Simulation summary

## Nb4Au3 [P6/mmm]
HISS results
calculated band gap: 0.00 eV

## Pd8Ni3Pt [P1], uniaxial [100] strain of -1.6%
DFT-PBEsol results
atomic volume: 13.7 Å³ per atom

## Nb2V3Mo [R-3m]
hybrid DFT (HSE06) results
atomic volume: 15.4 Å³ per atom

## AuSe [C2/c]
DFT (r2SCAN) results
atomic volume: 22.8 Å³ per atom
experimental value: AuSe (C2/m): volume 23.11 Å³/atom (diffraction)

## Y4AuZn [P4/mmm]
MACE-MPA-0 (machine-learned potential) results
remark: without LO-TO splitting
ω_max(Γ): 132 cm-1

## ZrCd2 [I4_1/amd]
DFT (r2SCAN) results
atomic volume: 21.3 Å³ per atom

## Cs2Cd2PBi [P4mm]
DFT (LDA) results
elastic stiffness constant C33: 41.37 GPa
elastic stiffness constant C44: 10.17 GPa
Poisson's ratio ν_H in the Hill approximation: 0.273
polycrystalline P-wave velocity: 2.745 km/s
transverse wave speed c_T in a polycrystalline solid: 1.534 km/s
Debye temperature from elastic constants: 162.5 K

## MgCd3S2TeSe [Pm], constrained to the MgZn3S2TeSe lattice
DFT (r2SCAN) results
direction-averaged hole mass m_h (harmonic mean): 0.415 mₑ

## La2IrIn8 [P4/mmm], uniaxial [110] strain of +1%
DFT (r2SCAN) results
electronic density of states near the Fermi level (within about 0.4 eV): 0.383 states/eV per atom
elastic strain energy: 0.776 meV/atom
tension-positive uniaxial stress: 0.879 GPa

## Ir3AgCu2 [P3m1], +1% biaxial strain in the (10-10) plane, other dimensions held
DFT-PBEsol results
electronic density of states near the Fermi level (within about 0.2 eV): 0.842 states/eV per atom
elastic strain energy: 4.367 meV/atom
average in-plane stress (tensile positive): 5.188 GPa

## Nb3MoN2 [P3m1]
DFT (r2SCAN) results
E_f: -0.72 eV per atom

## Pb3CdSnS5 [R3m]
AM05 results
atomic volume: 24.6 Å³ per atom

## H4GeNI3 [R3]
OFR2 results
direction-averaged hole mass m_h (harmonic mean): 0.552 mₑ
median of the optical transition energies: 4.749 eV

## Mn3WO6 [R-3], uniaxial [11-20] strain of -1%
Hartree-Fock results
remark: not the ground state
total magnetic moment per atom: 1.50 μB per atom

## Mn2Co2Pd2GaAl [P-4m2]
PET-OMat-S (machine-learned potential) results
compression modulus: 151 GPa

## NiAgAl2 [Fm-3m]
hybrid DFT (HSE06) results
E_f: -0.29 eV per atom